Simulation summary

cubic FeIr3 (111) surface (No. 221)
functional: r²SCAN
surface energy: 2.3 J/m2

orthorhombic MnFeB2 (No. 38), j: 0.9, double counting: fixed, bands: pbesol, kelvin: 600
functional: PBEsol+DMFT at 600 K with J = 0.9 eV and a fixed double counting, paramagnetic
paramagnet's gap by DMFT: 0.0 eV
paramagnet's largest lasting local moment along one axis by DMFT: 2.00 μB
largest instantaneous local moment along one axis by DMFT: 2.68 μB

Pd2Si (P-62m)
functional: r²SCAN
density: 9.45 g/cm³
energy above competing phases: -102 meV/atom
cohesive energy: 4.97 eV/atom
states at Fermi level: 0.19 per eV per atom
observed: density 9.46 g/cm³ (hexagonal, large cell)

tetragonal MnGa2 (No. 123)
functional: r²SCAN
remark: not an altermagnet
spin polarisation of a current along its best direction: 0.00 %
largest altermagnetic splitting: 0.00 eV
mean altermagnetic splitting: 0.000 eV

cubic ordered Mg0.75Zn0.25O (310) surface (No. 221)
functional: r²SCAN
surface energy: 1.5 J/m2

V2GeC (P63/mmc)
functional: r²SCAN
bulk modulus: 196 GPa
observed: bulk modulus 165 GPa (MAX phase)

monoclinic carbon tetrafluoride (110) surface (No. 15)
functional: r2SCAN+rVV10
surface energy: 0.1 J/m2

Ta4NbRe3 (Pmmm)
functional: the RPA on the bulk modulus (on r2SCAN's orbitals)
bulk modulus by the RPA: 270.5 GPa

orthorhombic ordered CdTe0.25S0.75 (No. 31)
functional: r2SCAN+rVV10
formation energy: -0.7 eV/atom

rhombohedral Cd3Al2Se6 (No. 146)
functional: r²SCAN
volume: 28 Å³/atom

cubic Ta3Ga2N (No. 213)
functional: r²SCAN
formation energy: -0.6 eV/atom

In5As3S3 (Cm)
functional: HSE06
calculated band gap: 1.5 eV

monoclinic ordered AgTe0.5S1.5 (010) surface (No. 9)
functional: r²SCAN
surface energy: 0.3 J/m2

Rb2K2OI2 (I4/mmm)
functional: r2SCAN+rVV10
magnetic moment: 0.0 μB/atom

wurtzite-derived Zn2PN3
functional: diffusion Monte Carlo on cohesion (with LDA's fixed nodes)
cohesive energy by diffusion Monte Carlo: 3.95 eV per atom

orthorhombic Rh3B (No. 62)
functional: r2SCAN+DMFT at 600 K with a fixed double counting, paramagnetic
paramagnet's gap by DMFT: 0.0 eV
mass enhancement by DMFT: 1.25
electronic heat capacity coefficient γ by DMFT, per formula unit: 13.4 mJ/(mol K²)
largest instantaneous local moment along one axis by DMFT: 1.28 μB
paramagnet's largest lasting local moment along one axis by DMFT: 0.15 μB

hexagonal K2NaSb (0001) surface (No. 194)
functional: r²SCAN
ionization potential: 2.1 eV

orthorhombic Dy6CoTe2 (No. 38)
functional: r²SCAN
density: 9.06 g/cm³
energy above competing phases: 17 meV/atom
states at Fermi level: 0.73 per eV per atom

Rb3Ga2As2 (Immm)
functional: r²SCAN
formation energy: -0.5 eV/atom

tetragonal CoRh (No. 123)
functional: r²SCAN
magnetic moment: 1.5 μB/atom

hexagonal Sc6Ni2Si (No. 189)
functional: r²SCAN
density: 3.96 g/cm³
energy above competing phases: 107 meV/atom
cohesive energy: 4.60 eV/atom
states at Fermi level: 0.90 per eV per atom

orthorhombic MnRhBi3 (No. 65)
functional: r²SCAN
largest atomic moment: 4.24 μB
magnetisation: 0.00 T
size of the spin polarisation at Fermi level: 0.00 %
lead of parallel spins over the best other order: -25 meV per magnetic atom

ordered inverse spinel magnesium orthotitanate
functional: r²SCAN
magnetic moment: 0.0 μB/atom

triclinic CsTe2S4 (No. 1)
functional: r²SCAN
volume: 35 Å³/atom

tetragonal RaPd2P4 (No. 139)
functional: PBEsol+DMFT at 600 K with a fixed double counting, paramagnetic
paramagnet's gap by DMFT: 0.0 eV
mass enhancement by DMFT: 1.02
electronic heat capacity coefficient γ by DMFT, per formula unit: 4.6 mJ/(mol K²)
instantaneous local moment by DMFT: 0.748 μB
lasting local moment by DMFT: 0.00 μB

monoclinic NdCI (No. 12)
functional: HSE06
remark: 4f levels left out
calculated band gap: 0.0 eV

orthorhombic MgGa2GeN4 (No. 31)
functional: r2SCAN+rVV10
magnetic moment: 0.0 μB/atom

orthorhombic V12FeSi3 (No. 47)
functional: r²SCAN
shear modulus: 100 GPa
Young's modulus: 257 GPa

tetragonal Mg2Rh5GeB2 (210) surface (No. 127)
functional: r²SCAN
surface energy: 2.0 J/m2

KCaP3O9 (P-6c2)
functional: r²SCAN
formation energy: -2.6 eV/atom

tetragonal YFe4Al8 (111) surface (No. 139)
functional: r²SCAN
surface energy: 1.8 J/m2

hexagonal sodium peroxide (No. 189)
functional: r²SCAN
volume: 12 Å³/atom
observed: volume 12.40 Å³/atom (diffraction)